DFT results

1. CAsF₅N₂OTe₂ in P2₁/c: rVV10 calculated VBM–CBM gap 1.21 eV
2. Pb₂Sc₂O₅ in P4/mmm: SevenNet-0 (machine-learned potential) softest optical mode frequency at q = 0 (negative if unstable) -137.6 cm^-1
3. SrCaMgH₆ in P3m1: r²SCAN c13 27.85 GPa, c33 97.00 GPa, c44 40.81 GPa, polycrystalline Poisson's ratio ν (Hill average) 0.187, longitudinal wave velocity of the polycrystalline aggregate 6.277 km/s, S-wave velocity of the polycrystalline material 3.894 km/s
4. In₃TeSeS₂ in P1̄, P-1 order with 60% unlike pairs: PET-MAD-S 1.6 (machine-learned potential) formation enthalpy -0.60 eV/atom
5. Ru₂IrO₆ in P3̄m1: AM05 electronic density of states near the Fermi level (within about 0.2 eV) 0.360 states/eV per atom
6. Fe₉Al₂Pt in P3̄m1: MACE-MPA-0 (machine-learned potential) softest optical mode frequency at q = 0 (negative if unstable) 77.29 cm^-1
7. NaPb₂GaO₄ in I4̄2m, on the lattice of NaCd2GaO4: HSE12 calculated VBM–CBM gap 1.80 eV
8. K₃Na₂AuO₂Te in P4̄m2, +1% biaxial strain in the (001) plane: r²SCAN calculated direct band gap 1.900 eV
9. WFe₂AuN in P4/mmm: PBEsol (remark: not the ground state) V/N 12.2 Å³ per atom
10. Pt₂Ni₃Al₅ in C2/m: HSE06 calculated VBM–CBM gap 0.00 eV
11. Ni₂AuSn₂ in P3m1: PBEsol electronic density of states near the Fermi level (within about 0.2 eV) 0.407 states/eV per atom
12. Gd₃Pt₂In₃ in P6̄2m: PBEsol ρ 10.85 g/cm3, average nearest-neighbor distance 2.960 angstrom, a-axis length 7.644 angstrom, lattice parameter c 3.647 angstrom, mean bond length between the Gd site and its 4 nearest neighbours 2.928 angstrom
13. V₁₁Co in Immm: optB86b-vdW electronic density of states near the Fermi level (within about 0.4 eV) 1.306 states/eV per atom
14. TlAlPAs in I41md: AM05 calculated VBM–CBM gap 0.00 eV
15. Cu2HgPbSe2Te2 in C2: r²SCAN shortest center-to-vertex distance in the Te coordination polyhedron 2.586 angstrom, longest Te–neighbour distance in the first coordination sphere 2.917 angstrom
16. CrRhNi₂ in F222: PBEsol (remark: doubtful: it relaxed to a cell whose proportions differ from the given one's by over 8%) magnetic moment per atom 0.00 μB per atom
17. AgSbAs in P2₁3, at 1 GPa: MS1 V/N 22.2 Å³ per atom
18. Ag₄CuAuNb₂Te₈ in I4̄m2, at 4.5 GPa: r²SCAN V/N 27.4 Å³ per atom
19. PdTa₂O₆ in P4₂/mnm: r²SCAN V/N 12.0 Å³ per atom
20. BaSrFe2O6 in P4/mmm, spins parallel: WC V/N 11.5 Å³ per atom
21. Ta₃Nb₅N₈ in P3m1: LDA electronic density of states near the Fermi level (within about 0.4 eV) 0.137 states/eV per atom
22. cadmium metasilicate in P2₁/c, -2% uniaxial strain along [010]: r²SCAN V/N 12.6 Å³ per atom [observed: unstrained CdSiO3 (P21/c): volume = 12.62 Å³/atom (293 K, diffraction)]
23. Nb₇C₂N₅ in Immm, -2% biaxial strain in the (010) plane: r²SCAN calculated VBM–CBM gap 0.00 eV
24. Ti₂SnS₃Se₃ in P3m1: r²SCAN+rVV10 V/N 22.1 Å³ per atom